First-principles data

PBE0+D4 run on monoclinic ordered Mg0.5Zn0.5O in Cm, neutral missing Mg atom (site 3 of 4), supercell of 32 atoms finished: calculated widest gap near the Fermi level = 2.184 eV, calculated gap between filled and empty levels = 1.089 eV, net spin moment of the cell = 2 μB, largest spin moment on one atom = 0.543 μB [measured: Mg0.5Zn0.5O (alloy, P63mc): band gap = 4.5 eV (film)]
HSE06@PBE run on GeSi2N4 in P21/m, neutral N interstitial, 28-atom cell (remark: doubtful) finished: calculated widest gap near the Fermi level = 2.817 eV